Crystal & Symmetry & Case & Theory & Remark & Result & expt. \\
\hline
tetragonal Si₃Ge₇ & I4̄m2 & ε_[100] = +0.8%, uniaxial & HSE06 & - & lattice parameter c 27.86 Å; mass per unit volume 4.470 g/cc; average distance from each atom to its closest neighbor 2.419 Å; minimum first-shell distance around Si 2.380 Å; maximum first-shell bond length around silicon 2.417 Å; strain averaged over the two transverse directions -0.155 % & - \\
C7H6FN3O4S2 & P1 & -1.2% biaxial strain in the (001) plane & r2SCAN+D3(BJ) & doubtful: the cell isn't fully relaxed & atomic volume 11 Å³/atom & - \\
hexagonal Ta₂Rh₂GaAl & P6̄m2 & - & rev-vdW-DF2 & - & atomic volume 15 Å³/atom & - \\
tetragonal Li₂MnSiSe₄ & I4̄2m & +2.25% biaxial strain parallel to (001), zero out-of-plane strain & AM05 & - & largest local magnetic moment (spin contribution) 4.277 Bohr magnetons & - \\
monoclinic Cu₂GeTe₃ (copper germanium telluride) & Cc & - & GAM & - & theoretical band-gap energy 0.0 eV & - \\
rhombohedral BiInSe₂Te & R3̄m & - & r2SCAN+rVV10 & doubtful: it includes the strain energy of another functional's geometry & formation energy from the elements -0.4 eV/atom & - \\
trigonal Ca₆SO₂Br₆ & P3̄1m & - & SevenNet-l3i5+D3(BJ) (machine-learned potential) & without LO-TO splitting & highest phonon wavenumber at q = 0 (without LO–TO splitting) 319 cm-1 & - \\
Ti3NbN & Pm-3m & on the lattice of Hf3NbN & PBEsol & - & electronic DOS in a window of about ±0.2 eV centered on the Fermi energy 0.726 states/eV per atom; Voigt–Reuss–Hill shear modulus 45.36 GPa; VRH Young's modulus 113.8 GPa; C11 106.8 GPa; C12 62.11 GPa; C44 72.58 GPa & - \\
monoclinic Y₂Cd₃Si₂ & C2/m & - & PBEsol & - & elastic Debye temperature θD 316.1 K & - \\
WMoS3Se & - & sheet, -1% uniaxial strain in its plane, at right angles to a shortest lattice vector & revTPSS & - & theoretical Eg (direct) 1.716 eV & - \\
tetragonal Co₉ZnGa₂ & P4/mmm & -4.5% biaxial strain parallel to (001) & PBEsol & - & atomic volume 11 Å³/atom & - \\
rhombohedral Y₂CoAuO₆ & R3̄ & - & PET-OMat-S (machine-learned potential) & - & C11 172.7 GPa; C12 176.5 GPa; C13 49.96 GPa; C33 123.8 GPa; C44 1.48 GPa & - \\
monoclinic MgCdSn₄O₆ & Pm & - & rev-vdW-DF2 & - & hole conductivity effective mass (directional harmonic mean) 1.641 mₑ & - \\
ZrMoSi4C6 & Pmm2 & - & r2SCAN & - & theoretical band-gap energy 0.0 eV & - \\
orthorhombic Ag₄Cl₂IBr & Aem2 & - & LDA & doubtful: it includes the strain energy of another functional's geometry & formation energy from the elements -0.4 eV/atom & - \\
cubic CuAl₂O₄ (copper(II) aluminate) & Fd3̄m & ε_[001] = -1%, uniaxial & PBEsol+DMFT & - & largest persistent d-electron local moment in the paramagnet 0.947 Bohr magnetons; largest instantaneous d-shell magnetic moment 0.976 Bohr magnetons & - \\
double perovskite Ba₂YSbO₆ & - & - & PET-OMAD-S (machine-learned potential) & - & atomic volume 15 Å³/atom & - \\
ilmenite cadmium metastannate & R3̄ & - & QSGW & - & theoretical Eg (direct) 3.826 eV & band gap 3.07 eV (ilmenite) \\
hexagonal W₂MoSe₆ & P6̄m2 & -0.75% biaxial strain parallel to (0001) & HSE06+D3 & - & strain perpendicular to the (0001) plane 0.252 % & - \\
monoclinic C₈H₇PO₂ & P2₁ & - & HSE06+D3(BJ) & - & theoretical Eg (direct) 3.592 eV & - \\
La2AgAuSn4 & Amm2 & - & r2SCAN+rVV10+SOC & - & theoretical band-gap energy 0.0 eV & - \\
η-AuSn₄ & Ccce & ε_[010] = +3%, uniaxial & PET-MAD-S 1.6 (machine-learned potential) & - & atomic volume 26 Å³/atom & unstrained AuSn4 (Aea2): volume 24.84 Å³/atom (diffraction) \\
cubic Kr (krypton) & Im3̄m & - & SCAN & doubtful & hole conductivity effective mass (directional harmonic mean) 2.979 mₑ & - \\
trigonal PbCd₂Se₂Te & P3m1 & - & r2SCAN & doubtful: the gap is so narrow that the bands may be crossed or inverted & theoretical band-gap energy 0.1 eV & - \\